Computed values

Be4BAs (space group I41/amd) by r2SCAN → average volume per atom 10.2 Å³ per atom
Fe2Cr3O12 (space group R32, No. 155) by the learned potential PET-OMATPES → energy above the crystal of the most stable alternative structure found, with both relaxed and evaluated by a machine-learned potential 56 meV atom⁻¹
ScCoBe4 (space group Cmmm, No. 65) by r2SCAN → largest site-resolved magnetic moment 1.19 μB, magnetic polarization J 0.16 T, spin polarization ratio at the Fermi energy (absolute value) 10 %, lowest energy among non-FM spin configurations, referenced to FM 8 meV per magnetic atom
WMo2BC (space group Cmcm, No. 63) by r2SCAN → mass density 11.40 g/cm^3, formation energy with respect to competing phases 49 meV atom⁻¹, cohesive energy per atom 6.84 eV per atom, density of states at the Fermi energy 0.42 per eV per atom
Rh3Ga (space group Pm-3m, No. 221) by r2SCAN → mass density 11.40 g/cm^3, formation energy with respect to competing phases 88 meV atom⁻¹, cohesive energy per atom 5.07 eV per atom, density of states at the Fermi energy 1.02 per eV per atom
KMn4AsSe3 (space group Pmc2_1, No. 26) by r2SCAN → average volume per atom 25.8 Å³ per atom
YNi3Cu2 (space group P6/mmm) by r2SCAN → B0 152 GPa
KAgF2 (space group Fd-3m) by HSE06 → calculated minimum direct band gap 3.76 eV
Lu2PdN2 (space group P4/nmm, No. 129) by r2SCAN → net magnetization 0.00 Bohr magnetons per atom
B3Se2S3I4 (space group P2/m, No. 10) by HSE06 → calculated minimum direct band gap 1.25 eV
Tl2Hg3Se4 (space group Pnma) by r2SCAN+rVV10 → net magnetization 0.00 Bohr magnetons per atom
half-Heusler LiMgBi by r2SCAN → mass density 5.13 g/cm^3, cohesive energy per atom 2.40 eV per atom
indium selenide bromide (space group R3m, No. 160) by PBE → E_f -0.66 eV per atom
TmMgAg (space group P-62m, No. 189) by PBE → shear modulus 17 GPa, elastic modulus 47 GPa
SrCrO2 (space group P4/mmm, No. 123), gap: own, wavelength: 589, thickness: 500 by r2SCAN+U+rVV10 with independent particles and r2SCAN+U+rVV10's gap → spread of the absorption onset energy E_onset between polarisations 0.08 eV, α(589 nm) 13.78 per μm, theoretical maximum solar cell efficiency for a film 500 nm thick 16.7 %, electronic contribution to the relative permittivity at the independent-particle level 5.64
CsCl-type rubidium iodide by r2SCAN+rVV10 → mass density 4.23 g/cm^3, formation energy with respect to competing phases -281 meV atom⁻¹, cohesive energy per atom 2.85 eV per atom [lab value: RbI (Fm-3m): cohesive energy 2.7 eV per atom; RbI (NaCl type, Fm-3m): density 3.55 g/cm³]
Ag2SnSe3 (space group Cmc2_1, No. 36) by r2SCAN+rVV10 → net magnetization 0.00 Bohr magnetons per atom
Sr4NiTaO8 (space group P4/nmm, No. 129) by r2SCAN+U → E_f -2.87 eV per atom
CuBS2 (space group P2_1/c, No. 14) by HSE06 → calculated minimum direct band gap 2.97 eV [lab value: CuBS2 (I-42d): band gap 3.61 eV (powder, UV-Vis diffuse reflectance)]
Fe2B3O6(OH)2 (space group Cm) by r2SCAN+U → net magnetization 0.00 Bohr magnetons per atom
Na3Fe4O8 (space group C2/m, No. 12) by r2SCAN (remark: the magnetic order is undecided) → net magnetization 0.00 Bohr magnetons per atom
Ba2LaBiSe2 (space group I4/mmm, No. 139) by PBE → net magnetization 0.00 Bohr magnetons per atom
SrMn2Ge2 (space group I4/mmm, No. 139) by r2SCAN → net magnetization 0.00 Bohr magnetons per atom
WMnB (space group P-62m, No. 189) by r2SCAN → mass density 13.09 g/cm^3, formation energy with respect to competing phases 29 meV atom⁻¹, cohesive energy per atom 6.13 eV per atom, density of states at the Fermi energy 0.41 per eV per atom